{"formula": "MgSnO3 (magnesium metastannate)", "sg": "C2/m, no. 12", "case": "(001) facet, 6.0 Å film", "xc": "SevenNet-0 (machine-learned potential)", "E_surf [J/m²]": 0.8}
{"formula": "CaMn2PAs", "sg": "P3m1, no. 156", "case": "(11-20) facet, 3.7 Å film", "xc": "r2SCAN", "remark": "doubtful: it includes the strain energy of another functional's geometry", "E_surf [J/m²]": 0.8}
{"formula": "2H-gallium phosphide", "xc": "PBE", "calculated largest gap near EF [eV]": 1.289, "calculated energy gap between occupied and unoccupied states [eV]": 1.289, "measured": "GaP (P63mc): band gap 2.19 eV (nanostructure, film, 10 K, photoluminescence excitation)"}
{"formula": "vacancy-ordered double perovskite rubidium hexachloroplatinate", "xc": "PBEsol", "maximum zone-centre vibrational frequency of the computational cell [cm^-1]": 339.4}
{"formula": "Hf2S3Se", "sg": "Cm, no. 8", "xc": "LDA", "directional harmonic mean hole mass ⟨1/mh*⟩⁻¹ [m₀]": 0.370}
{"formula": "ZrSiC2", "sg": "R3m, no. 160", "xc": "LAK", "calculated smallest direct gap [eV]": 1.473}
{"formula": "h-BN-type magnesium oxide", "case": "(11-20) facet, 5.2 Å film", "xc": "LAK", "remark": "doubtful: it includes the strain energy of another functional's geometry", "E_surf [J/m²]": 1.4, "measured": "MgO (Fm-3m): mean surface energy 1 J/m² (298 K, in vacuum)"}
{"formula": "Sb2Te3", "sg": "Pnma", "xc": "PBE+D3(BJ)", "volume [Å³ per atom]": 32, "measured": "Sb2Te3 (R-3m): volume 31.97 Å³/atom (302 K, diffraction)"}